Computed values

We ran PET-OMat-S (machine-learned potential) on tetragonal SnIn<sub>2</sub>S in No. 122 (-1.5% biaxial strain in the (001) plane) and found that its frequency of the lowest Γ-point optical mode (negative values denote imaginary frequencies) is 31.79 1/cm.

When monoclinic NbW<sub>2</sub>Ta in No. 6 is calculated with PET-OMAD-S (machine-learned potential), the volume per atom is 16.5 Å^3/atom.

When tetragonal Al<sub>2</sub>Ru in No. 139 (+0.75% uniaxial strain along [001]) is calculated with r²SCAN, the volume per atom is 13.8 Å^3/atom.

We ran r²SCAN on Pb2O3 in P21/c and found that its heat of formation is -1.10 eV/atom. In experiments on it, the formation enthalpy is -491.7 kJ/mol, or -1.019 eV/atom (298 K).

When MoWAu10 in C2/m is calculated with r²SCAN, the total magnetic moment per atom is 0.10 μ_B/atom.

When VMnIrNi in Pmmm is calculated with r²SCAN (remark: doubtful), the frequency of the lowest Γ-point optical mode (negative values denote imaginary frequencies) is 155.6 1/cm.

We ran PET-MAD-S 1.6 (machine-learned potential) on monoclinic RuAsTe in No. 14 and found that its frequency of the lowest Γ-point optical mode (negative values denote imaginary frequencies) is 90.37 1/cm.

We ran EAM (force field) on tetragonal Al<sub>6</sub>CuAg in No. 123 and found that its single-crystal elastic constant C44 is 43.42 GPa, its Poisson's ratio (Hill) is 0.348, its longitudinal sound velocity v<sub>l</sub> (polycrystalline) is 5.920 km s⁻¹, its transverse wave speed c<sub>T</sub> in a polycrystalline solid is 2.859 km s⁻¹ and its elastic-constant Debye temperature T<sub>D</sub> is 378.7 K.

When hexagonal gallium(II) sulfide (GaS) in No. 194 (started as NiAs type) is calculated with RPA@r²SCAN, the total energy with respect to the R-3m structure is 419.6 meV/atom.

We ran r²SCAN on orthorhombic AlKSeTe in No. 24 and found that its lattice parameter a is 7.302 angstrom, its b-axis lattice constant is 7.628 angstrom, its lattice parameter c is 9.394 angstrom, its density is 3.461 g/cm3, its average nearest-neighbor distance ⟨d<sub>NN</sub>⟩ is 2.688 angstrom and its shortest Te–neighbor distance in the first coordination shell is 2.622 angstrom.

When cubic Al<sub>2</sub>La<sub>6</sub>O in No. 225 (-0.75% uniaxial strain along [110]) is calculated with HSE06, the density of states within about 0.2 eV of the Fermi energy is 0.710 states/eV per atom, the E(ε) − E(0) is 0.355 meV/atom and the stress along the uniaxial loading direction (positive for tension) is -0.525 GPa.

When Rb3AgI2 in Immm is calculated with HLE17 (remark: doubtful), the electron band mass is 0.75 m₀.

When trigonal Ga<sub>2</sub>Ni<sub>2</sub>Si in No. 164 is calculated with PBEsol, the computed VBM–CBM gap is 0.00 eV.

We ran r²SCAN on tetragonal PdLaAs in No. 109 and found that its frequency of the lowest Γ-point optical mode (negative values denote imaginary frequencies) is 41.20 1/cm.

When rhombohedral Cd<sub>4</sub>ZnS<sub>2</sub>Te<sub>3</sub> in No. 160 is calculated with PBEsol, the Hill shear modulus is 16.31 GPa, the polycrystalline Young's modulus (Hill) is 44.02 GPa, the single-crystal elastic constant C11 is 74.23 GPa, the single-crystal elastic constant C12 is 36.29 GPa, the single-crystal elastic constant C13 is 33.34 GPa and the single-crystal elastic constant C33 is 84.42 GPa.

When rhombohedral Zn<sub>2</sub>CdS<sub>2</sub>Se in No. 160 is calculated with HSE06, the computed VBM–CBM gap is 1.77 eV.

We ran HLE16 on trigonal TiHf<sub>2</sub>S<sub>3</sub>Se<sub>3</sub> in No. 156 (remark: doubtful) and found that its electron band mass is 0.40 m₀.

We ran r²SCAN+D4 on Rb2LaBiTe4 in P2/m (remark: without LO-TO splitting) and found that its highest Γ-point phonon frequency is 141 1/cm.

We ran HSE06 on Nb8Ga in Fmmm and found that its density of states within about 0.2 eV of the Fermi energy is 0.692 states/eV per atom.

When orthorhombic PbSr<sub>3</sub>O<sub>4</sub> in No. 38 is calculated with r²SCAN, the longest Pb–neighbour distance in the first coordination sphere is 2.931 angstrom.

When InGa3N4 in R3m is calculated with DD-RSH-CAM, the computed E<sub>g</sub> (direct) is 1.941 eV. As measured, In0.25Ga0.75N (alloy, wurtzite, P63mc) has a band gap of 2.71 eV (film, spectroscopic ellipsometry).

When rhombohedral AlIn<sub>4</sub>PSb<sub>4</sub> in No. 160 is calculated with mBEEF, the computed VBM–CBM gap is 0.00 eV.

When palmierite-type strontium orthovanadate (-2.4% biaxial strain in the (0001) plane) is calculated with r²SCAN, the frequency of the lowest Γ-point optical mode (negative values denote imaginary frequencies) is -40.03 1/cm, the mean clamped-ion dielectric constant is 3.663, the directionally averaged long-wavelength refractive index is 1.914 and the linear birefringence (e-ray index minus o-ray index) is 0.010.

When monoclinic CuBSe<sub>2</sub> in No. 12 is calculated with PBEsol+DMFT, the maximum dynamically screened moment of a d shell in the paramagnetic state is 0.014 μB, the largest instantaneous d-shell magnetic moment is 0.435 μB and the quasiparticle mass enhancement is 1.007.

We ran MS-PBEl on OI-hafnium oxide and found that its volume per atom is 11.0 Å^3/atom. Measurements on it find a volume of 11.04 Å³/atom (diffraction).

We ran PBEsol on monoclinic SnSi<sub>2</sub>Ge<sub>2</sub> in No. 8 (at 0.5 GPa) (remark: without LO-TO splitting) and found that its highest Γ-point phonon frequency is 398 1/cm.

When MgRh2Ga in Fm-3m is calculated with r²SCAN, the B<sub>0</sub> is 176 GPa.

We ran r²SCAN on orthorhombic InRbCsBr<sub>5</sub> in No. 47 (remark: doubtful: the cell and its end members may not have kept one structure) and found that its formation energy referenced to the P4/mmm phases of Cs<sub>2</sub>InBr<sub>5</sub> and Rb<sub>2</sub>InBr<sub>5</sub> is 0.175 meV/atom.

We ran PBEsol on orthorhombic Au<sub>2</sub>KRbSe<sub>2</sub> in No. 38 and found that its volume per atom is 30.6 Å^3/atom.

We ran r²SCAN on MgGa2Te4 in R-3m and found that its m<sub>h</sub>* (harmonic average over directions) is 0.930 m₀.

When Mn2FeSn in F-43m is calculated with LDA, the density of states within about 0.2 eV of the Fermi energy is 1.236 states/eV per atom, the average band velocity magnitude at E<sub>F</sub> is 1.961 10⁵ m/s, the near-E<sub>F</sub> spin polarization is -26.63 % and the largest atomic spin magnetic moment is 2.933 μB.

We ran HISS on monoclinic BiLaCa<sub>2</sub>O<sub>6</sub> in No. 12 and found that its computed VBM–CBM gap is 3.79 eV.